{"formula": "monoclinic CdNa2Ge2Se6", "sg": "Cc", "xc": "revPBE", "remark": "it relaxed far from the starting structure", "volume [Å³ per atom]": 33.2, "experimental value": "volume 27.11 Å³/atom (296 K, diffraction)"}
{"formula": "TeCl4", "sg": "C2/c", "xc": "DFT (PBEsol)", "calculated least direct gap [eV]": 3.13}
{"formula": "BIBO (bismuth triborate)", "xc": "B3LYP", "remark": "it relaxed far from the starting structure", "volume [Å³ per atom]": 12.3, "experimental value": "volume 11.13 Å³/atom (diffraction)"}
{"formula": "tetragonal CaWO4 (calcium tungstate)", "sg": "I4_1/a", "xc": "vdW-DF2", "bulk modulus [GPa]": 76, "experimental value": "bulk modulus 74 GPa (scheelite, powder, ADXRD in diamond-anvil cell)"}
{"formula": "orthorhombic LiMgPO4 (lithium magnesium phosphate)", "sg": "Pnma", "xc": "r²SCAN0", "electronic permittivity": 2.48}
{"formula": "1:2 ordered perovskite barium magnesium tantalate", "case": "r2SCAN-optimized structure", "xc": "G0W0@r²SCAN", "calculated least direct gap [eV]": 5.67}
{"formula": "hexagonal Pd2Ge", "sg": "P-62m", "xc": "HSEsol", "formation energy [eV per atom]": -0.72}
{"formula": "rock-salt barium selenide", "xc": "revTPSS", "isotropic shear modulus [GPa]": 22.1, "isotropic Young's modulus [GPa]": 55.6, "isotropic Poisson's ratio": 0.254, "elastic constant C11 [GPa]": 87.6, "elastic constant C12 [GPa]": 12.8, "elastic constant C13 [GPa]": 12.8}
{"formula": "tetragonal Sr2CuO2Cl2 (strontium copper oxychloride)", "sg": "I4/mmm", "xc": "PBE+D3", "lattice constant a [Å]": 3.958, "lattice constant c [Å]": 15.610, "experimental value": "a = 3.972, c = 15.613 Å (K2NiF4-type body-centred tetragonal, 300 K, neutron diffraction)"}
{"formula": "cubic barium fluoride", "xc": "BLYP", "calculated band gap [eV]": 6.64, "experimental value": "band gap 11.0 eV (cubic fluorite)"}
{"formula": "alpha-magnesium hydride", "sg": "P4_2/mnm", "xc": "DFT (PBEsol)", "volume [Å³ per atom]": 10.1, "experimental value": "volume 10.27 Å³/atom (diffraction)"}
{"formula": "cubic calcium titanate", "sg": "Pm-3m", "xc": "HSEsol", "calculated least direct gap [eV]": 3.91, "experimental value": "CaTiO3 (orthorhombic perovskite, Pnma): smallest direct gap 3.5 eV (Gamma-Gamma, approximate)"}
{"formula": "tetragonal PdSe (palladium(II) selenide)", "sg": "P4_2/mbc", "xc": "B3LYP", "calculated band gap [eV]": 1.20, "experimental value": "PdSe (P42/m): band gap 0.2 eV (thermal gap)"}
{"formula": "PrFe4P12", "sg": "Im-3", "xc": "r²SCAN, Reuss's bound at 300 K", "bulk modulus [GPa]": 157}
{"formula": "zinc-blende aluminum antimonide", "xc": "B3LYP", "remark": "without LO-TO splitting", "highest zone-center phonon [cm⁻¹]": 307, "experimental value": "highest zone-centre phonon 319 cm⁻¹ (infrared reststrahlen reflectivity)"}
{"formula": "tetragonal gamma-lithium aluminate", "xc": "vdW-DF3-opt2", "lattice constant a [Å]": 5.181, "lattice constant c [Å]": 6.265, "experimental value": "a = 5.168, c = 6.256 Å (single crystal, 298 K, single-crystal neutron diffraction)"}
{"formula": "hexagonal Ga3Sc5", "sg": "P6_3/mcm", "xc": "r2SCAN meta-GGA", "magnetic moment [μB per atom]": 0.00}
{"formula": "monoclinic In2Li2GeSe6", "sg": "Cc", "case": "r2SCAN+rVV10 optimized structure", "xc": "G0W0@PBE", "calculated least direct gap [eV]": 2.48, "experimental value": "band gap 2.3 eV"}
{"formula": "celestine (SrSO4)", "sg": "Pnma", "xc": "RPBE", "lattice constant a [Å]": 8.605, "lattice constant b [Å]": 5.598, "lattice constant c [Å]": 7.100, "experimental value": "a = 8.36, b = 5.352, c = 6.858 Å (diffraction, on the paper's own axes)"}
{"formula": "alpha-Sn2Pd", "xc": "r2SCAN meta-GGA", "formation energy [eV per atom]": -0.32, "experimental value": "formation enthalpy -150 kJ/mol (at 300 K, by direct drop calorimetry)"}
{"formula": "β-BiKSe2", "xc": "HSE06 hybrid DFT", "volume [Å³ per atom]": 30.5, "experimental value": "volume 30.22 Å³/atom (298 K, diffraction)"}
{"formula": "B19 PtMo", "xc": "vdW-DF3-opt2", "lattice constant a [Å]": 4.480, "lattice constant b [Å]": 2.736, "lattice constant c [Å]": 4.941, "experimental value": "a = 4.475, b = 2.729, c = 4.914 Å (on the paper's own axes)"}
{"formula": "tetragonal Li2B4O7 (lithium tetraborate)", "sg": "I4_1cd", "xc": "r2SCAN meta-GGA", "static dielectric constant": 6.1, "experimental value": "static permittivity 8.2 (single crystal, SAW substrate)"}
{"formula": "monoclinic GaBr3 (gallium tribromide)", "sg": "P2_1/c", "xc": "revPBE", "remark": "it relaxed far from the starting structure", "formation energy [eV per atom]": -0.89, "experimental value": "GaBr3 (phase not stated): formation enthalpy -92.4 kcal/mol (298 K)"}
{"formula": "cubic Pd3Lu", "sg": "Pm-3m", "xc": "revPBE", "formation energy [eV per atom]": -0.86}
{"formula": "cubic Pt3Tm", "sg": "Pm-3m", "xc": "LAK", "volume [Å³ per atom]": 17.5, "experimental value": "volume 16.48 Å³/atom (diffraction)"}
{"formula": "Na3As-type sodium antimonide", "case": "r2SCAN+rVV10 optimized structure", "xc": "r²SCANh", "calculated least direct gap [eV]": 1.37, "experimental value": "band gap 1.1 eV (hexagonal, n-type photocathode)"}
{"formula": "orthorhombic TbMnO3 (terbium manganite)", "sg": "Pnma", "xc": "r²SCAN+U", "remark": "4f levels left out", "calculated band gap [eV]": 0.52, "experimental value": "smallest direct gap 1.7 eV (single crystal, 295 K, ellipsometry)"}
{"formula": "Sr2PbO4-type cadmium stannate", "case": "r2SCAN-optimized structure", "xc": "r²SCANh", "calculated least direct gap [eV]": 1.93}
{"formula": "niobium tin carbide MAX phase", "xc": "PBE0", "bulk modulus [GPa]": 185, "experimental value": "bulk modulus 180 GPa (MAX phase)"}
{"formula": "orthorhombic ZrSi2 (zirconium disilicide)", "sg": "Cmcm", "xc": "r²SCAN+D3", "lattice constant a [Å]": 3.669, "lattice constant b [Å]": 14.742, "lattice constant c [Å]": 3.651, "experimental value": "a = 3.706, b = 14.735, c = 3.672 Å (diffraction, on the paper's own axes)"}
{"formula": "orthorhombic Hg3Cs2S4", "sg": "Ibam", "xc": "r²SCAN, corrected for spin-orbit coupling", "formation energy [eV per atom]": -0.74}